Within DFT-PBEsol, orthorhombic Cu3Zn2Al (space group Cmmm) is found to have a formation energy from the elements of -0.15 eV atom⁻¹.

tetragonal LaAuAl3 (space group I4mm) was studied in r2SCAN+rVV10, where its formation energy from the elements equals -0.71 eV atom⁻¹.

Within optPBE-vdW, triclinic In2SnTe5 (space group P1) is found to have a formation energy from the elements of -0.18 eV atom⁻¹.

Within RPA@r2SCAN, orthorhombic MoAl (space group Cmmm) is found to have a formation energy from the elements of -0.13 eV atom⁻¹.

hexagonal dimagnesium silicide (Mg2Si) (space group P-62m) was studied in PBEsol+D3 (remark: doubtful: it includes the strain energy of another functional's geometry), where its formation energy from the elements equals -0.16 eV atom⁻¹. When Mg2Si (Fm-3m) is measured, the formation enthalpy is -67 kJ/mol, or -0.23 eV/atom.

triclinic ordered ZnSn0.5Si0.5As0.5P1.5 (space group P1) was studied in DFT-HSE06, where its formation energy from the elements equals -0.30 eV atom⁻¹.

orthorhombic nickel ditelluride (NiTe2) (space group Pnnm) was studied in WC (remark: doubtful: it includes the strain energy of another functional's geometry), where its formation energy from the elements equals -0.17 eV atom⁻¹. When NiTe2 (P-3m1) is measured, the formation enthalpy is -0.304 eV/atom (298 K).

WRhPtNi (space group I-4m2) was studied in DFT-HSE06, where its formation energy from the elements equals -0.28 eV atom⁻¹.

rhombohedral Sr2CuO2Cl (space group R-3m) was studied in DFT-r2SCAN, where its formation energy from the elements equals -2.40 eV atom⁻¹.

scheelite-type LuVO4 (space group I41/a) was studied in DFT-HSE06, where its formation energy from the elements equals -3.10 eV atom⁻¹.

Ag4Si (space group Im-3m) was studied in PET-MAD-S 1.6 (machine-learned potential), where its formation energy from the elements equals 0.20 eV atom⁻¹.

Within SevenNet-0 (machine-learned potential), orthorhombic ordered SnS0.25Se0.5Te0.25 (space group Cmmm) is found to have a formation energy from the elements of -0.40 eV atom⁻¹.

trigonal Ta3Cu2Al3 (space group P3m1) was studied in PET-OMat-S (machine-learned potential), where its formation energy from the elements equals 0.01 eV atom⁻¹.

Within PET-OMat-S (machine-learned potential), monoclinic In6BiPt3 (space group Cm) is found to have a formation energy from the elements of -0.28 eV atom⁻¹.

tetragonal ordered HgSn0.5Si0.5As2 (space group I-4) was studied in SG4, where its formation energy from the elements equals 0.03 eV atom⁻¹.

Within DFT-PBEsol, ScHf3Zr (space group Cm) is found to have a formation energy from the elements of 0.06 eV atom⁻¹.

rhombohedral scandium orthoaluminate (ScAlO3) (space group R3c) was studied in DFT-HSE06, where its formation energy from the elements equals -3.44 eV atom⁻¹.

gamma-TaNO was studied in r2SCAN+D3(BJ)-ATM, where its formation energy from the elements equals -2.15 eV atom⁻¹.

cubic Na2RuBr6 (space group Fm-3m) was studied in OFR2, where its formation energy from the elements equals -0.99 eV atom⁻¹.

trigonal lithium hexafluorotitanate (Li2TiF6) (space group P-31m) was studied in vdW-DF2, where its formation energy from the elements equals -3.55 eV atom⁻¹.

Within PET-OMat-S (machine-learned potential), rhombohedral ordered GaTe0.5S0.5 (space group R3m) is found to have a formation energy from the elements of -0.20 eV atom⁻¹.

Within PET-OMAD-S (machine-learned potential), tetragonal ordered Ge0.2Si0.8C (space group I-4m2) is found to have a formation energy from the elements of -0.14 eV atom⁻¹.

orthorhombic ordered Mg0.4Cd0.6O (space group Imm2) was studied in MS-PBEl, where its formation energy from the elements equals -1.56 eV atom⁻¹.

Within DFT (LDA), Pt4Sb (space group I4/m) is found to have a formation energy from the elements of -0.08 eV atom⁻¹.

Within DFT-PBEsol, trigonal BaPbBO3Br (space group P3) is found to have a formation energy from the elements of -2.24 eV atom⁻¹.

Within MACE-MPA-0 (machine-learned potential), tetragonal CsKS (space group P4_2/mmc) is found to have a formation energy from the elements of -1.00 eV atom⁻¹.

Within r2SCAN+rVV10, orthorhombic Mn2SnSe4 (space group Cmmm) is found to have a formation energy from the elements of -0.73 eV atom⁻¹.

Within DFT (LDA), trigonal ordered Sc0.5In0.5N (space group P3m1) is found to have a formation energy from the elements of -1.10 eV atom⁻¹.

Pd2Cd3 (space group P-3m1) was studied in LAK, where its formation energy from the elements equals -0.34 eV atom⁻¹.

Within DFT-PBEsol, cubic Li2AuCl (space group Fm-3m) is found to have a formation energy from the elements of -0.76 eV atom⁻¹.

Within PET-OMAD-S (machine-learned potential), hexagonal NaAlSi (space group P-6m2) is found to have a formation energy from the elements of 0.05 eV atom⁻¹.

tetragonal WCo2Al3 (space group P4/mmm) was studied in DFT-r2SCAN, where its formation energy from the elements equals -0.33 eV atom⁻¹.